Simulation summary

Within optPBE-vdW, the (101) surface of WMo8 (space group I4/mmm, no. 139) (8.9 Å thick) is found to have a work function of 4.06 eV.

Within PBEsol, Zn substituting for In (ZnIn) (next to 4 As) in In5As3S3 (space group Pm, no. 6) (on 1 of 15 sublattice sites) (remark: doubtful) is found to have a net spin moment of the cell of 0.338 μB and a largest spin moment on one atom of 0.067 μB.

Within r2SCAN+D3(BJ)-ATM, Hf2PdCu2 (space group P4/mbm, no. 127) is found to have a density of states within about 0.2 eV of the Fermi level of 0.694 states/eV per atom.

As measured, Ba2BiSbO6 (C2/m) has a volume of 15.54 Å³/atom (diffraction). Within PBEsol, monoclinic Ba2BiSbO6 is found to have a volume of 15.5 Å³ per atom.

Ru substituting for Si (RuSi) in dizirconium silicide (space group I4/mcm, no. 140) (on 1 of 8 sublattice sites) was studied in r²SCAN, where its density of states within about 0.4 eV of the Fermi level equals 0.707 states/eV per atom.

Within r²SCAN, a neutral Pd antisite on the Mg site (PdMg) in MgPd2As (space group Pnma, no. 62) (pure-element reservoirs, 32-atom supercell) is found to have a defect formation energy of 1.27 eV.

The (110) surface of SrLa4 (space group I4/mmm, no. 139) (7.8 Å thick) was studied in r2SCAN+D3(BJ)+SOC (remark: doubtful), where its density of states within about 0.2 eV of the Fermi level equals 1.425 states/eV per atom.

A (110) film of Cs2NaTiBr6 (about 8 Å thick, with Cl for the outermost Br) was studied in r²SCAN, where its largest spin moment on one atom equals 0.863 μB.